DFT results

formula; space group; case; method; remark; result; observed
tetragonal ordered Mg0.75Zn0.25O; #123; -; optB88-vdW; -; "isotropic shear modulus μ (Hill approximation) 110.5 GPa; aggregate Young's modulus Y (VRH) 267.3 GPa; relative energy E_rel (reference: R-3m structure) -2.77 meV/atom; Poisson's ratio ν_H in the Hill approximation 0.209; aggregate compressional wave velocity V_P 8.351 km s⁻¹"; -
HfMoN2; P-6m2; -; PET-OMat-S (machine-learned potential); -; "isotropic shear modulus μ (Hill approximation) 73.30 GPa; aggregate Young's modulus Y (VRH) 200.3 GPa; Poisson's ratio ν_H in the Hill approximation 0.366; aggregate compressional wave velocity V_P 5.911 km s⁻¹; transverse sound velocity v_t of the polycrystalline aggregate 2.715 km s⁻¹; Debye temperature Θ_D from the average sound velocity 391.1 K"; -
Ga6PAs5; P3m1; -; PET-OMat-S (machine-learned potential); -; "isotropic shear modulus μ (Hill approximation) 39.64 GPa; aggregate Young's modulus Y (VRH) 98.06 GPa; c11 121.4 GPa; c12 36.38 GPa; c13 28.47 GPa; c33 129.6 GPa"; -
tetragonal CoNi4Si10; #139; -; SevenNet-l3i5 (machine-learned potential); -; "isotropic shear modulus μ (Hill approximation) 23.55 GPa; aggregate Young's modulus Y (VRH) 67.38 GPa; c11 198.2 GPa; c12 133.7 GPa; c13 151.3 GPa; c33 179.5 GPa"; -
orthorhombic In2GaSb3; #44; -; DFT (PBEsol); -; "isotropic shear modulus μ (Hill approximation) 23.18 GPa; aggregate Young's modulus Y (VRH) 59.41 GPa; Poisson's ratio ν_H in the Hill approximation 0.281; Vickers hardness predicted by an empirical model 3.501 GPa; aggregate compressional wave velocity V_P 3.669 km s⁻¹; transverse sound velocity v_t of the polycrystalline aggregate 2.024 km s⁻¹"; -
rhombohedral La2FeAlO6; #148; -; PET-OMat-S (machine-learned potential); -; "isotropic shear modulus μ (Hill approximation) 90.87 GPa; aggregate Young's modulus Y (VRH) 188.2 GPa; c11 186.1 GPa; c12 8.41 GPa; c13 0.22 GPa; c33 219.2 GPa"; -
trigonal ordered Cd0.5Zn0.5Te; #156; -; r2SCAN+D3(BJ); -; "isotropic shear modulus μ (Hill approximation) 18.24 GPa; aggregate Young's modulus Y (VRH) 48.32 GPa; c11 69.60 GPa; c12 34.72 GPa; c13 28.56 GPa"; -
tetragonal ordered Ge0.25Si0.75; #115; -; DFT (PBE); -; "isotropic shear modulus μ (Hill approximation) 58.68 GPa; aggregate Young's modulus Y (VRH) 142.1 GPa; c11 167.7 GPa; c12 26.39 GPa; c13 51.82 GPa"; -
trigonal In2AlSbAs2; #156; -; PET-OMAD-S (machine-learned potential); -; "isotropic shear modulus μ (Hill approximation) 23.55 GPa; aggregate Young's modulus Y (VRH) 61.25 GPa; c11 82.68 GPa; c12 34.81 GPa; c13 30.96 GPa; c33 102.8 GPa"; -
pyrite-type FeSe2; -; -; PBE+D3(BJ); -; "isotropic shear modulus μ (Hill approximation) 110.2 GPa; aggregate Young's modulus Y (VRH) 260.9 GPa; relative energy E_rel (reference: Pnnm structure) 14.82 meV/atom; Poisson's ratio ν_H in the Hill approximation 0.183; aggregate compressional wave velocity V_P 6.111 km s⁻¹; transverse sound velocity v_t of the polycrystalline aggregate 3.805 km s⁻¹"; -
cubic RbPbBr3; -; on the lattice of CsPbBr3; revPBE+D3(BJ); -; "isotropic shear modulus μ (Hill approximation) 8.76 GPa; aggregate Young's modulus Y (VRH) 22.76 GPa; c11 47.47 GPa; c12 4.72 GPa; c44 4.33 GPa"; -
tetragonal ordered Sc0.5In0.5N; #123; -; DFT (PBE); -; "isotropic shear modulus μ (Hill approximation) 113.3 GPa; aggregate Young's modulus Y (VRH) 281.0 GPa; c11 359.9 GPa; c12 68.57 GPa; c13 121.4 GPa"; -
fcc Cu; -; -; GFN1-xTB (tight binding); -; "isotropic shear modulus μ (Hill approximation) 20.13 GPa; aggregate Young's modulus Y (VRH) 55.27 GPa; c11 89.14 GPa; c12 63.76 GPa; c44 27.44 GPa"; shear modulus 46.4 GPa (polycrystal, 293 K, annealed electrolytic copper), Young's modulus 117 GPa (fcc), C11 168.4 GPa (cubic, single crystal, 298 K), C12 123 GPa (fcc, single crystal, 298 K), C44 75.4 GPa (at room temperature, by averaging published measurements, on single crystals)
trigonal In3Ga2ScN6; #156; -; PET-OMAD-S (machine-learned potential); -; "isotropic shear modulus μ (Hill approximation) 56.24 GPa; aggregate Young's modulus Y (VRH) 149.2 GPa; c11 224.2 GPa; c12 107.7 GPa; c13 93.78 GPa; c33 252.6 GPa"; -
tetragonal KLaZr2O6; #123; -; DFT (PBE); -; "isotropic shear modulus μ (Hill approximation) 83.09 GPa; aggregate Young's modulus Y (VRH) 211.5 GPa; c11 286.6 GPa; c12 67.70 GPa; c13 93.56 GPa"; -
rhombohedral MgBi2SnO6; #146; -; MACE-MPA-0 (machine-learned potential); -; "isotropic shear modulus μ (Hill approximation) 39.22 GPa; aggregate Young's modulus Y (VRH) 102.2 GPa; c11 174.0 GPa; c12 93.29 GPa; c13 36.30 GPa; c33 125.7 GPa"; -
tetragonal Fe6PtAu; #123; -; MACE-MPA-0 (machine-learned potential); -; "isotropic shear modulus μ (Hill approximation) 53.59 GPa; aggregate Young's modulus Y (VRH) 144.6 GPa; c11 194.5 GPa; c12 140.8 GPa; c13 144.1 GPa; c33 189.0 GPa"; -
tetragonal RhRuAl2; #123; -; PET-OMat-S (machine-learned potential); -; "isotropic shear modulus μ (Hill approximation) 110.8 GPa; aggregate Young's modulus Y (VRH) 279.3 GPa; c11 343.5 GPa; c12 115.6 GPa; c13 126.8 GPa; c33 327.0 GPa"; -
InGaSb2; P3m1; -; DFT (PBEsol); doubtful; "isotropic shear modulus μ (Hill approximation) 24.49 GPa; aggregate Young's modulus Y (VRH) 62.37 GPa; c11 80.67 GPa; c12 30.86 GPa; c13 23.01 GPa; c33 98.30 GPa"; -
tetragonal VAlN; #129; -; PET-MAD-S 1.6 (machine-learned potential); -; "isotropic shear modulus μ (Hill approximation) 59.69 GPa; aggregate Young's modulus Y (VRH) 160.3 GPa; c11 329.8 GPa; c12 164.0 GPa; c13 99.97 GPa; c33 207.9 GPa"; -
Al2InGa3N3As3; P31m; -; MACE-MPA-0 (machine-learned potential); -; "isotropic shear modulus μ (Hill approximation) 35.54 GPa; aggregate Young's modulus Y (VRH) 92.70 GPa; c11 118.8 GPa; c12 56.70 GPa; c13 51.56 GPa; c33 155.8 GPa"; -
cubic Cs2GeF6; #225; -; DFT (PBE); -; "isotropic shear modulus μ (Hill approximation) 5.95 GPa; aggregate Young's modulus Y (VRH) 15.77 GPa; c11 22.91 GPa; c12 11.20 GPa; c44 6.01 GPa"; -
GeSSe; C2/m; -; PBE+D3(BJ); -; "isotropic shear modulus μ (Hill approximation) 21.37 GPa; aggregate Young's modulus Y (VRH) 54.11 GPa; Poisson's ratio ν_H in the Hill approximation 0.266"; -
trigonal PtCuAl; #156; -; EAM (force field); doubtful: it relaxed to a cell whose proportions differ from the given one's by over 8%; "isotropic shear modulus μ (Hill approximation) 45.98 GPa; aggregate Young's modulus Y (VRH) 125.0 GPa; c11 236.2 GPa; c12 129.9 GPa; c13 96.95 GPa; c33 215.2 GPa"; -
ZrVSiN; R3m; -; MACE-MPA-0 (machine-learned potential); -; "isotropic shear modulus μ (Hill approximation) 37.02 GPa; aggregate Young's modulus Y (VRH) 101.0 GPa; c11 171.2 GPa; c12 88.61 GPa; c13 112.7 GPa; c33 149.9 GPa"; -
tetragonal Ba2AlNbO6; #123; -; r2SCAN+D3(BJ)-ATM; -; "isotropic shear modulus μ (Hill approximation) 115.0 GPa; aggregate Young's modulus Y (VRH) 282.4 GPa; c11 328.1 GPa; c12 111.2 GPa; c13 111.6 GPa"; -
monoclinic ordered HgS0.75Se0.25; #12; -; SevenNet-l3i5 (machine-learned potential); -; "isotropic shear modulus μ (Hill approximation) 14.77 GPa; aggregate Young's modulus Y (VRH) 41.19 GPa; Poisson's ratio ν_H in the Hill approximation 0.395; aggregate compressional wave velocity V_P 3.063 km s⁻¹; transverse sound velocity v_t of the polycrystalline aggregate 1.278 km s⁻¹; Debye temperature Θ_D from the average sound velocity 152.6 K"; -
rhombohedral InBSb2; #160; -; PET-OMAD-S (machine-learned potential); -; "isotropic shear modulus μ (Hill approximation) 22.60 GPa; aggregate Young's modulus Y (VRH) 59.75 GPa; c11 71.88 GPa; c12 33.01 GPa; c13 48.39 GPa; c33 131.4 GPa"; -
orthorhombic ordered InP0.25As0.5Sb0.25; #25; -; PET-OMAD-S (machine-learned potential); -; "isotropic shear modulus μ (Hill approximation) 23.55 GPa; aggregate Young's modulus Y (VRH) 61.35 GPa; Poisson's ratio ν_H in the Hill approximation 0.303; Vickers hardness predicted by an empirical model 3.556 GPa; aggregate compressional wave velocity V_P 3.902 km s⁻¹; transverse sound velocity v_t of the polycrystalline aggregate 2.075 km s⁻¹"; -
trigonal ZrSSe; #156; -; PET-OMAD-S+D3(BJ) (machine-learned potential); -; "isotropic shear modulus μ (Hill approximation) 31.88 GPa; aggregate Young's modulus Y (VRH) 77.98 GPa; c11 122.8 GPa; c12 28.35 GPa; c13 18.37 GPa; c33 67.11 GPa"; -
trigonal ordered CdSe0.5Te0.5; #156; -; Stillinger-Weber (force field); -; "isotropic shear modulus μ (Hill approximation) 24.31 GPa; aggregate Young's modulus Y (VRH) 62.29 GPa; c11 80.80 GPa; c12 32.26 GPa; c13 28.70 GPa; c33 86.11 GPa"; -
rhombohedral InMnCl3; #160; -; DFT (PBEsol); not the ground state; "isotropic shear modulus μ (Hill approximation) 15.24 GPa; aggregate Young's modulus Y (VRH) 39.83 GPa; c11 57.17 GPa; c12 25.65 GPa; c13 23.91 GPa; c33 48.69 GPa"; -